famatinite-type Cu<sub>3</sub>AsSe<sub>4</sub>, Na atom occupying a Cu lattice site (site 2 of 2), 1-in-15 replacement / PET-OMat-S (machine-learned potential) / substitution energy: -0.8 eV
Nb2CrIr9 (space group P4/mmm), neutral Ir vacancy (site 4 of 4), 48-atom cell, from the pure elements / r2SCAN / formation energy E<sub>f</sub>: 3.0 eV
NiAg<sub>2</sub>Cu<sub>4</sub> (space group R3m, No. 160), (11-20) surface, 6.6 Å thick film / PBEsol / surface formation energy: 1.5 J m-2
PtPdNi2 (space group R-3m), (11-20) surface, 4.0 Å film / EAM (force field) / surface formation energy: 2.2 J m-2
KInS (space group Cmcm, No. 63), Se atom occupying a S lattice site, 1-in-12 replacement / rVV10 (remark: doubtful: it includes the strain energy of another functional's geometry) / substitution energy: 0.4 eV
Cd<sub>5</sub>CuZnSTe<sub>6</sub> (space group P1, No. 1), near configuration / PBEsol (remark: doubtful: a label or description may not fit the structure that was computed) / E<sub>int</sub> of the pair (< 0 for attraction): -0.140 eV
TaNbC (space group P3m1, No. 156) / r2SCAN+SOC / formation energy from the elements: -0.7 eV atom⁻¹
Bi6Sb3AsSe4 (space group P1) / PET-MAD-S 1.6 (machine-learned potential) / volume per atom: 32 Å³ per atom
Pt2Pd2Sn (space group C2/m), (110) surface, 10.2 Å film / LDA / electron work function: 5.2 eV
Ni (space group Fm-3m, No. 225) / PBEsol / volume per atom: 10 Å³ per atom; vs lab value: volume 10.94 Å³/atom (293 K, diffraction)
Mg<sub>3</sub>RhGa<sub>2</sub> (space group Immm, No. 71), (010) surface, 8.8 Å thick film / BEEF-vdW / DOS within ~0.2 eV of E<sub>F</sub>: 0.445 states/eV per atom
Ca2ZrSnP3N (space group Pm) / PBEsol / volume per atom: 20 Å³ per atom